First-principles data

| crystal | symmetry | case | method | remark | result | expt. |
|---|---|---|---|---|---|---|
| Ti3NbC2N2 | R3m | - | r2SCAN+D3(BJ)+SOC | - | density of states within about 0.2 eV of the Fermi level 0.358 states/eV per atom | - |
| tetragonal Y2GaAl | P4/mmm, No. 123 | - | PET-OMat-S (machine-learned potential) | - | energy of formation -0.5 eV per atom | - |
| cubic CoAuAgIn | F-43m, No. 216 | - | BLYP | not the ground state | volume 18 Å³ per atom | - |
| monoclinic C4H10N2S4 | P2_1/c, No. 14 | - | LDA | - | hole mass (harmonic mean over directions) 1.307 m_e | - |
| orthorhombic AgInTe2 | Pmc2_1, No. 26 | - | r²SCAN | - | volume 34 Å³ per atom | AgInTe2 (I-42d): volume = 33.02 Å³/atom (diffraction) |
| wolframite-type GaTaO4 | - | +2% biaxial strain parallel to (010), zero out-of-plane strain | PET-OMAD-S (machine-learned potential) | - | energy relative to the unstrained cell 12.19 meV/atom; mean in-plane stress, positive in tension 8.814 GPa | - |
| cubic NaRa2ReO6 | Fm-3m, No. 225 | - | revTPSS | - | theoretical smallest direct gap 1.978 eV | - |
| trigonal Ca2Al2S5 | P-3m1, No. 164 | lattice fixed to that of Ca2Al2Se5 | LDA | - | mean electron mass 0.28 electron masses | - |
| trigonal HfTaSTe3 | P3m1, No. 156 | - | LDA | - | theoretical band gap 0.0 eV | - |
| AuIn2 | Fm-3m | +0.75% uniaxial strain along [111] | PBEsol | - | density of states within about 0.2 eV of the Fermi level 0.344 states/eV per atom; mean Fermi velocity 11.57 10⁵ m/s; energy relative to the unstrained cell 0.086 meV/atom; uniaxial stress, positive in tension 0.321 GPa | - |
| chalcopyrite CdSnAs2 | I-42d, No. 122 | - | mTASK | - | median energy of the optical transitions 3.904 eV | - |
| orthorhombic Pt3CuZn4 | Cmcm, No. 63 | - | PET-OMat-S (machine-learned potential) | - | bulk modulus 156 GPa | - |
| HfTi2S4Se2 | P-3m1 | on the lattice of HfZr2S4Se2 | HSEsol | - | theoretical band gap 1.0 eV | - |
| cubic VNi7 | Fm-3m, No. 225 | +3% biaxial strain parallel to (001), zero out-of-plane strain | PBEsol | - | mean distance to the nearest neighbour 2.500 Å; shortest distance from Ni to its first shell of neighbours 2.500 Å; longest distance from Ni to its first shell of neighbours 2.537 Å | - |
| monoclinic Lu2AlNbO7 | Cm, No. 8 | - | r²SCAN | - | lattice constant a 6.666 Å; lattice constant b 9.170 Å; lattice constant c 5.196 Å; density 6.193 g/cm³; mean distance to the nearest neighbour 1.878 Å; β of the conventional cell 100.8 ° | - |
| tetragonal Fe4Co4N | I4/mmm, No. 139 | applied [110]–[001] shear of +2.4% | MACE-MPA-0 (machine-learned potential) | - | energy relative to the unstrained cell 2.545 meV/atom; shear stress 3.099 GPa | - |
| tetragonal GeSe2 | I-42d, No. 122 | biaxial ε∥ = +1.6%, (001) plane | LAK | - | volume 30 Å³ per atom | - |
| Ba3In2Ge4 | C2/m | - | PBEsol | - | energy of formation -0.5 eV per atom | - |
| tetragonal LaFeSi | P4/nmm, No. 129 | biaxial ε∥ = +3%, (100) plane | HSE06 | - | theoretical band gap 0.0 eV | - |
| CuGa2PS2 | I-4m2 | +4.5% uniaxial strain along [001] | HSE06 | - | volume 20 Å³ per atom | - |
| tetragonal Nb2MoRu | P4/mmm, No. 123 | lattice fixed to that of Nb2MoCo | SCAN+rVV10 | - | density of states within about 0.2 eV of the Fermi level 0.413 states/eV per atom | - |
| trigonal PdNi4Cu4In3 | P3m1, No. 156 | pressurized to 9 GPa | BLYP | - | density of states within about 0.4 eV of the Fermi level 0.480 states/eV per atom | - |
| Hf4MoWPb2 | P4/mmm | +2% biaxial strain in the (100) plane | PBEsol | doubtful | energy relative to the unstrained cell 6.584 meV/atom | - |
| tetragonal BaYSe2F | P4/mmm, No. 123 | - | r²SCAN | - | theoretical smallest direct gap 2.237 eV | - |
| 3R-CuInO2 | - | -0.5% axial strain in the [1-100] direction | LDA | - | theoretical band gap 0.5 eV | - |
| tetragonal Ag2InAsSe4 | I-4, No. 82 | - | LDA | - | theoretical smallest direct gap 1.112 eV | - |
| CsMg3ZnPAs2 | Pmm2 | - | PBEsol | - | hole mass (harmonic mean over directions) 0.395 m_e; shear modulus (Hill average) 17.24 GPa; Young's modulus (Hill average) 43.85 GPa; median energy of the optical transitions 3.798 eV; Poisson's ratio (Hill average) 0.272 | - |
| orthorhombic HgZn3S2Se2 | Pmm2, No. 25 | - | PET-MAD-S 1.6 (machine-learned potential) | - | volume 23 Å³ per atom | - |
| monoclinic C10H10I4N2Pt | C2/m, No. 12 | - | r2SCAN+D3(BJ) | - | energy of formation -0.2 eV per atom | - |
| IrCuAl2 | Cmme | - | N12 | - | density of states within about 0.2 eV of the Fermi level 0.078 states/eV per atom | - |
| RuAu7 | I4/mmm | - | PBEsol | - | bulk modulus 180 GPa | - |
| tetragonal Zr2Si | I4/mcm, No. 140 | - | LDA | - | density of states within about 0.2 eV of the Fermi level 0.519 states/eV per atom | - |